1. WSeTe (R3m): PBE+D3(BJ) formation energy -0.29 eV atom⁻¹
2. cubic BaSi2 (P4132): DFT-PBE (remark: without LO-TO splitting) highest optical phonon frequency at Γ 343 1/cm; vs experiment: BaSi2 (orthorhombic, Pnma): highest zone-centre phonon 486 cm⁻¹ (film, Raman microscopy)
3. HfVO4 (R-3m), on the lattice of HfZrO4: DFT-PBEsol D(E) averaged from about 0.2 eV below to about 0.2 eV above EF 0.571 states/eV per atom, near-EF spin polarization 100 %, maximum atom-resolved spin moment 1.133 Bohr magnetons
4. VSTe (P-3m1, no. 164): DFT (LDA) (remark: doubtful) softest optical mode frequency at q = 0 (negative if unstable) 25.91 1/cm